Calculated properties

According to BLYP, Eu2O2(SO4) (europium oxysulfate) (C2/c) has a magnetization M of 1.33 μ_B/atom.
At the r2SCAN+rVV10 level, CdCl2-type nickel iodide (remark: in its own antiferromagnetic order) shows a magnetization M of 0.00 μ_B/atom.
At the HSE06 level, NiNb2O6 (nickel niobate) (Pbcn) shows a magnetization M of 0.22 μ_B/atom.
At the vdW-DF3-opt2 level, Rb2CuCl4 (rubidium tetrachlorocuprate) (Cmce) (remark: in its own antiferromagnetic order) shows a magnetization M of 0.00 μ_B/atom.
At the rVV10 level, FeAl2O4 (Fd-3m) (remark: in its own antiferromagnetic order) shows a magnetization M of 0.00 μ_B/atom.
According to PBE0, C40 tantalum disilicide has a magnetization M of 0.00 μ_B/atom.
According to r2SCAN, Bi2MnTe4 (R-3m) has a magnetization M of 0.71 μ_B/atom.
At the PBE level, TiCoSn intermetallic (F-43m) shows a magnetization M of 0.27 μ_B/atom. In the lab, TiCoSn (F-43m) shows a saturation moment per atom of 0.119 μB (C1_b half-Heusler).
At the PBE0 level, yttrium iron garnet (YIG) shows a magnetization M of 0.25 μ_B/atom. Experimentally, it has a saturation moment per atom of 0.248 μB (garnet, 0 K).
At the RPBE level, AuBe5-type ZrNi5 shows a magnetization M of 0.13 μ_B/atom.
At the LAK level, L12-ordered Fe3Pt shows a magnetization M of 2.39 μ_B/atom. Experimentally, it has a saturation moment per atom of 2.24 μB (Cu3Au type, 0 K, ordered state).
According to revPBE, CeNi2Al3 intermetallic (P6/mmm) has a magnetization M of 0.00 μ_B/atom.
According to r2SCANh, Ti2Ga (P63/mmc) has a magnetization M of 0.27 μ_B/atom.
At the r2SCAN+D3 level, lacunar spinel GaV4Se8 (F-43m) shows a magnetization M of 0.38 μ_B/atom. When GaV4Se8 (rhombohedral lacunar spinel, R3m) is measured, the saturation moment per atom is 0.06462 μB (single crystal, in a saturating field, SQUID magnetometry).
According to optB86b-vdW, B2 ScIr (Pm-3m) has a magnetization M of 0.00 μ_B/atom.
According to PBE+D3, EuVO4 (europium orthovanadate) (I4_1/amd) has a magnetization M of 1.00 μ_B/atom.
At the r2SCAN+D3 level, OsO2 (P42/mnm) shows a magnetization M of 0.00 μ_B/atom.
According to HSEsol, NdFeO3 (neodymium orthoferrite) (Pnma) (remark: in its own antiferromagnetic order; 4f moments left out) has a magnetization M of 0.00 μ_B/atom.
At the optB88-vdW level, TiMn2 (P63/mmc) shows a magnetization M of 0.00 μ_B/atom.
According to HSEsol, szomolnokite (FeSO4·H2O) (remark: in its own antiferromagnetic order) has a magnetization M of 0.00 μ_B/atom.
At the revPBE level, GdAgGe (gadolinium silver germanide) (P-62m) (remark: in its own antiferromagnetic order) shows a magnetization M of 0.00 μ_B/atom.
At the rVV10 level, C40 NbSi2 (P6222) shows a magnetization M of 0.00 μ_B/atom.
At the OFR2 level, MoF5 (molybdenum pentafluoride) (C2/m) (remark: in its own antiferromagnetic order) shows a magnetization M of 0.00 μ_B/atom.
According to r2SCAN0, CsGdCdSe3 (Cmcm) (remark: in its own antiferromagnetic order) has a magnetization M of 0.00 μ_B/atom.
At the PBE0 level, Mo5Ge3 (molybdenum germanide) (P6_3/mcm) (remark: in its own antiferromagnetic order) shows a magnetization M of 0.00 μ_B/atom.
According to revTPSS, tetragonal triuranium silicide has a magnetization M of 0.00 μ_B/atom.
At the MS2 level, B2 HfRh shows a magnetization M of 0.00 μ_B/atom.
According to revPBE+D3, CrB (chromium monoboride) (Cmcm) has a magnetization M of 0.00 μ_B/atom.
At the vdW-DF2 level, linnaeite (tricobalt tetrasulfide) (remark: in its own antiferromagnetic order) shows a magnetization M of 0.00 μ_B/atom.
At the AM05 level, B20 chromium monosilicide shows a magnetization M of 0.00 μ_B/atom.
According to rev-vdW-DF2, Ni2HfGa intermetallic (Fm-3m) has a magnetization M of 0.00 μ_B/atom.
According to RPBE, TmFeO3 (thulium orthoferrite) (Pnma) (remark: in its own antiferromagnetic order; 4f moments left out) has a magnetization M of 0.00 μ_B/atom.